crystal; symmetry; case; expt.; functional; result
β-BiI; C2/m; +0.5% strain applied along the [100] axis; BiI (C2/m): a = 14.359, b = 4.423, c = 10.481 Å (single crystal, 302 K, single-crystal X-ray diffraction, on the paper's own axes); r2SCAN+D3(BJ); "lattice constant a 14.91 Å; lattice constant b 4.368 Å; lattice constant c 10.62 Å; density 6.809 g/cm³; mean distance to the nearest neighbour 3.082 Å; shortest distance from I to its first shell of neighbours 3.110 Å"
Cs₂Pt₃S₂Se₂; Fmm2; -; -; GGA-PBE; volume 30.5 Å³ per atom